{"compound": "CdHgS2", "space_group": "P3m1", "system": "P3m1 order with 50% unlike pairs", "method": "DFT (PBEsol)", "energy relative to the P3m1 order with 33% unlike pairs [meV/atom]": 0.416}
{"compound": "orthorhombic HfNb3O8 (hafnium niobium oxide)", "space_group": "Immm, no. 71", "method": "DFT (PBE)", "density of states within about 0.4 eV of the Fermi level [states/eV per atom]": 0.551}
{"compound": "monoclinic ordered In0.25Ga0.75N", "space_group": "Pm, no. 6", "method": "PBE0@PBE", "theoretical smallest direct gap [eV]": 2.604, "experiment": "In0.25Ga0.75N (alloy, wurtzite, P63mc): band gap = 2.71 eV (film, spectroscopic ellipsometry)"}
{"compound": "monoclinic Nb2VN3 (niobium vanadium nitride)", "space_group": "Cm, no. 8", "system": "ε_[001] = +1%, uniaxial", "method": "DFT (PBE)", "density of states within about 0.2 eV of the Fermi level [states/eV per atom]": 0.154, "energy relative to the unstrained cell [meV/atom]": 1.460, "uniaxial stress, positive in tension [GPa]": 4.696}
{"compound": "rhombohedral Ni2Y2SiTe", "space_group": "R3m, no. 160", "system": "-3% (0001) biaxial strain", "method": "DFT (LDA)", "theoretical band gap [eV]": 0.22}
{"compound": "willemite-II Si3N4", "system": "-4.5% biaxial strain parallel to (110), zero out-of-plane strain", "method": "DFT (PBEsol)", "mean electron mass [m_e]": 0.57, "experiment": "Si3N4 (amorphous): electron mass = 0.5 m_e (film, approximate value)"}
{"compound": "tetragonal ordered Sc0.5In0.5N", "space_group": "P4/mmm, no. 123", "system": "ε_[001] = +3%, uniaxial", "method": "HSE03", "theoretical band gap [eV]": 1.34}
{"compound": "tetragonal YTaO4 (yttrium tantalum oxide)", "space_group": "P-4m2, no. 115", "system": "at 7.5 GPa", "method": "mBJ", "theoretical band gap [eV]": 3.85, "experiment": "YTaO4 (phase not stated): optical gap = 5.1 eV (undoped, absorption and luminescence spectra)"}
{"compound": "monoclinic ordered TiSi0.5Ge1.5", "space_group": "Pc, no. 7", "method": "DFT (r2SCAN)", "volume [Å³/atom]": 15.4}
{"compound": "monoclinic WZnSr2O6", "system": "+2% biaxial strain parallel to (001), zero out-of-plane strain", "method": "DFT (LDA)", "mean distance to the nearest neighbour [Å]": 2.059, "shortest distance from O to its first shell of neighbours [Å]": 1.924, "longest distance from O to its first shell of neighbours [Å]": 2.132}
{"compound": "trigonal Ge2SeCTe5", "space_group": "P3m1, no. 156", "method": "DFT (LDA)", "remark": "doubtful", "density of states within about 0.2 eV of the Fermi level [states/eV per atom]": 0.227}
{"compound": "rhombohedral GaAlYLaO6", "space_group": "R3, no. 146", "system": "-3% (0001) biaxial strain", "method": "SevenNet-0+D3(BJ) (machine-learned potential)", "energy relative to the unstrained cell [meV/atom]": 24.55, "mean in-plane stress, positive in tension [GPa]": -12.06}
{"compound": "trigonal Ge2SbBiTe5", "space_group": "P3m1, no. 156", "method": "SCAN", "hole mass (harmonic mean over directions) [m_e]": 0.041}
{"compound": "monoclinic ordered Si0.5Ge0.5", "space_group": "P21/m, no. 11", "system": "-1.2% (001) biaxial strain", "method": "GFN1-xTB (tight binding)", "remark": "doubtful: the gap is so narrow that the bands may be inverted", "hole mass (harmonic mean over directions) [m_e]": 0.192}
{"compound": "KNa2AsO4", "space_group": "I-42m", "method": "SevenNet-l3i5 (machine-learned potential)", "bulk modulus [GPa]": 40}
{"compound": "orthorhombic ZrVPt2Si2 (zirconium vanadium platinum silicide)", "space_group": "Pmn21, no. 31", "system": "FM", "method": "DFT (PBE)", "net moment [μB/atom]": 0.17}
{"compound": "tetragonal AlNbO4 (aluminum niobium oxide)", "space_group": "P-4m2, no. 115", "method": "LAK", "remark": "doubtful", "hole mass (harmonic mean over directions) [m_e]": 1.199}
{"compound": "monoclinic LiNbO3 (lithium niobium oxide)", "space_group": "C2/m, no. 12", "method": "DFT (LDA)", "energy relative to the R-3c structure [meV/atom]": 40.95}
{"compound": "MoReS2Se2", "space_group": "P-6m2", "method": "DFT (PBE)", "net moment [μB/atom]": 0.09}
{"compound": "wurtzite MgO", "space_group": "P63mc", "system": "+4.5% shear strain between [11-20] and [1-100]", "method": "DFT (PBEsol)", "mean distance to the nearest neighbour [Å]": 1.972, "shortest distance from Mg to its first shell of neighbours [Å]": 1.972, "longest distance from Mg to its first shell of neighbours [Å]": 1.993}
{"compound": "hexagonal Co5Pd3 intermetallic", "space_group": "P-6m2, no. 187", "method": "MEAM (force field)", "remark": "without LO-TO splitting", "top optical phonon [cm-1]": 295}
{"compound": "MgSiO3", "space_group": "R3c", "method": "DFT (r2SCAN)", "elastic constant C13 [GPa]": 118.3, "elastic constant C33 [GPa]": 409.5, "elastic constant C44 [GPa]": 145.2, "Poisson's ratio (Hill average)": 0.236, "longitudinal speed of sound in a polycrystal [km/s]": 10.64, "transverse speed of sound in a polycrystal [km/s]": 6.251, "experiment": "MgSiO3 (Pbca): Poisson's ratio = 0.215 (295 K, Voigt-Reuss-Hill average of measured elastic constants); MgSiO3 (perovskite, Pnma): longitudinal speed of sound = 10.93 km/s (isotropic aggregate value), transverse speed of sound = 6.69 km/s (298 K, isotropic average)"}
{"compound": "TaNbV2O10", "space_group": "Pm", "method": "PW91", "theoretical band gap [eV]": 1.60}
{"compound": "hexagonal ordered Ge1.5Si0.5C", "space_group": "P63/mmc, no. 194", "method": "DFT (PBEsol)", "bulk modulus [GPa]": 104}